First-principles data

At the evGW@r2SCAN level, trigonal BiHgAgF6 (#143) shows a computed bandgap energy of 5.39 eV.
According to HSE06 hybrid DFT, Sc3Sb2Se (P-3m1) has a computed bandgap energy of 0.00 eV.
At the DSH level, monoclinic Cd2SnCs2Te4 (#12) shows a computed bandgap energy of 1.84 eV.
According to HSEsol, tetragonal FeLu3Sb (#123) (on the lattice of La3FeSb) has a computed bandgap energy of 0.00 eV.
According to GW (G0W0 from r2SCAN), monoclinic AlScPAs (#8) has a computed bandgap energy of 2.08 eV.
At the DFT (PBEsol) level, Fe3Ge (Pm-3m) (+1.6% biaxial strain in the (001) plane, other dimensions held) shows a computed bandgap energy of 0.00 eV.
At the HSEsol level, Rh4PtAl5 (P4/mmm) shows a computed bandgap energy of 0.00 eV.
According to BEEF-vdW, tetragonal AgCuY2C (#123) has a computed bandgap energy of 0.00 eV.
According to r2SCAN+D3(BJ)-ATM, monoclinic AuAgLi2S2 (#12) has a computed bandgap energy of 1.80 eV.
At the HSE06 hybrid DFT level, tetragonal WNb4 (#87) shows a computed bandgap energy of 0.00 eV.
According to HSE06 hybrid DFT, CdZrNi2 (P4/mmm) has a computed bandgap energy of 0.00 eV.
According to rVV10, HfZrNbTe6 (P3m1) (-0.8% biaxial strain in the (0001) plane) has a computed bandgap energy of 0.00 eV.
According to optB88-vdW, monoclinic AsSeCl (#12) (at 3 GPa) has a computed bandgap energy of 0.94 eV.
According to DFT (PBEsol), trigonal Nb2TaN3 (#157) has a computed bandgap energy of 0.00 eV.
At the GW (G0W0 from r2SCAN) level, monoclinic CdZn2MgSTe3 (#6) shows a computed bandgap energy of 1.96 eV.
At the HSE06 hybrid DFT level, 2H-AlAgO2 shows a computed bandgap energy of 2.91 eV. Experiment gives AlAgO2 (Pna21) a band gap of 2.95 eV (powder).
At the HSE06 hybrid DFT level, tetragonal Al2PAs (#115) (at 4 GPa) shows a computed bandgap energy of 1.84 eV.
At the HSE06 hybrid DFT level, orthorhombic ZrSrO3 (#62) shows a computed bandgap energy of 5.32 eV.
According to vdW-DF2, rhombohedral CuLa (#166) (on the lattice of SrCu) has a computed bandgap energy of 0.00 eV.
At the DFT-LDA level, K2SnTeO6 (R3) shows a computed bandgap energy of 2.62 eV.
According to N12, cubic Sr3AsCl3 (#221) has a computed bandgap energy of 1.68 eV.
According to DFT-LDA, rhombohedral Cd3MgSe4 (#160) has a computed bandgap energy of 0.59 eV.
According to DFT-LDA, ZnHgSe2 (P-4m2) has a computed bandgap energy of 0.00 eV.
According to DD-PBE0, Ra2SrS3 (Immm) has a computed bandgap energy of 3.89 eV.